Simulation summary

Within PBE0@PBE, K3AuO (Pm-3m) is found to have a calculated band gap of 2.61 eV.
delta′-NbN (under an applied pressure of 12 GPa) was studied in DFT-PBEsol, where its calculated band gap equals 0.00 eV. As measured, NbN (δ, cubic, Fm-3m) at ambient pressure has a band gap of 0 eV (a metal, no gap).
ScAlN<sub>2</sub> (P-4m2) (ε<sub>biax</sub> = -0.75% in the (100) plane) was studied in DFT-PBE, where its calculated band gap equals 2.10 eV.
Within GW (G0W0 from LDA), InCl (Fm-3m) is found to have a calculated band gap of 2.60 eV.
YCu (R-3m) was studied in DFT-PBEsol, where its calculated band gap equals 0.00 eV. Measurements on YCu (B2 (CsCl type), Pm-3m) find a band gap of 0 eV (a metal, no gap).
BN (Fmm2) (ε<sub>biax</sub> = -1% in the (010) plane) was studied in GFN1-xTB (tight binding), where its calculated band gap equals 3.86 eV. Measurements on unstrained BN (hexagonal, P63/mmc) find a band gap of 5.96 eV (quasi-direct).
Within GLLB-SC, rock-salt NaF (Fm-3m) is found to have a calculated band gap of 12.26 eV. As measured, NaF (Fm-3m) has an optical gap of 10.6 eV (lowest absorption peak).
Within hybrid DFT (HSE06), AlBNAs (R3m) (at 2 GPa) is found to have a calculated band gap of 0.95 eV.
2H-SnS<sub>2</sub> (P-3m1) was studied in PBE+D3, where its calculated band gap equals 1.39 eV. In the lab, it shows a band gap of 2.25 eV (2H polytype, hexagonal layered, single crystal, 300 K, FTIR optical absorption).
Within DFT-PBEsol, PtSb (P63/mmc) (on the lattice of NiSb) is found to have a calculated band gap of 0.00 eV. In the lab, unstrained PtSb (B8_1, P63/mmc) shows a band gap of 0 eV (a metal, no gap).
rock-salt SrS (Fm-3m) was studied in GW (G0W0 from LDA), where its calculated band gap equals 4.11 eV. Measurements on it find a band gap of 4.1 eV (298 K).
Within DFT-PBEsol, rock-salt BaTe (ε<sub>biax</sub> = +1% in the (110) plane) is found to have a calculated band gap of 1.41 eV.
Within DFT-PBEsol, InGaAlSb<sub>3</sub> (Imm2) is found to have a calculated band gap of 0.19 eV.
antifluorite Mg<sub>2</sub>Ge was studied in DFT (r2SCAN), where its calculated band gap equals 0.42 eV. Experimentally, it has a band gap of 0.57 eV (CaF2 type, indirect, optical).
Within DFT-PBEsol, PdSiGe (I-4m2) (lattice fixed to that of PdPtGe) is found to have a calculated band gap of 0.00 eV.
wurtzite ZnS (P63mc) (+1.6% biaxial strain in the (0001) plane, other dimensions held) was studied in HSE03, where its calculated band gap equals 3.21 eV. In experiments on unstrained ZnS (2H, P63mc), the band gap is 3.91 eV (2 K, gap at Gamma).
TiAl (P4/mmm) (superlattice period 3 + 3) was studied in DFT-PBEsol, where its calculated band gap equals 0.00 eV. As measured, TiAl (phase not stated) has a band gap of 0 eV (metallic, no gap).
TiNbSi (P3m1) was studied in DFT-PBE, where its calculated band gap equals 0.00 eV.
Within DFT (LDA), antifluorite Rb<sub>2</sub>Se (Fm-3m) (ε<sub>biax</sub> = -1.5% in the (001) plane) is found to have a calculated band gap of 1.66 eV.
B3 ZnO (under an applied pressure of 8 GPa) was studied in HSE06@PBE, where its calculated band gap equals 2.57 eV. In the lab, ZnO (zinc blende, F-43m) at ambient pressure shows a band gap of 3.27 eV.
Within HSE06@PBE, zinc-blende BeS (F-43m) is found to have a calculated band gap of 4.05 eV. Measurements on BeS (F-43m) find a band gap of 5.5 eV.
Within PBE0@PBE, double perovskite WCdBa$_2$O$_6$ is found to have a calculated band gap of 5.52 eV.
rhombohedral GeTe (ε<sub>biax</sub> = +2% in the (0001) plane) was studied in DFT-PBEsol, where its calculated band gap equals 0.39 eV. Experiment gives unstrained GeTe (R3m) an optical gap of 0.8 eV (crystalline, approximate absorption edge, probably Burstein-shifted above the true gap).
NbMoN<sub>2</sub> (Pmm2) (lattice fixed to that of WMoN<sub>2</sub>) was studied in DFT (r2SCAN), where its calculated band gap equals 0.00 eV.
Within DFT-PBEsol, SrZnAsF (P4/nmm) is found to have a calculated band gap of 0.67 eV.
Within GLLB-SC, SrHgO2 (R-3m) (+0.75% biaxial strain in the (0001) plane) is found to have a calculated band gap of 4.53 eV.
Within HSE06@PBE, Al<sub>3</sub>SbAs<sub>2</sub> (I-4m2) is found to have a calculated band gap of 1.82 eV.
NaCl-type NaBr (under an applied pressure of 2 GPa) was studied in hybrid DFT (HSE06), where its calculated band gap equals 5.57 eV. In the lab, NaBr (rock-salt, Fm-3m) at ambient pressure shows a band gap of 7.5 eV (approximate).
Within DFT-PBEsol, hexagonal diamond Si (P6<sub>3</sub>/mmc) (+0.8% uniaxial strain parallel to [11-20]) is found to have a calculated band gap of 0.17 eV. In experiments on unstrained Si (4-layer polytype, P63/mmc), the band gap is 1.2 eV (optical transmission).
rhombohedral BaTiO3 (R3m) (at 2.5 GPa) was studied in GW (G0W0 from LDA), where its calculated band gap equals 3.69 eV. Experiment gives BaTiO3 (tetragonal, P4mm) at ambient pressure a band gap of 3.2 eV (approximate).
wulfenite (PbMoO<sub>4</sub>) (I4<sub>1</sub>/a) was studied in HSE06@PBE, where its calculated band gap equals 3.81 eV.
Within r2SCANh, CaH<sub>2</sub> (Fm-3m) is found to have a calculated band gap of 1.08 eV.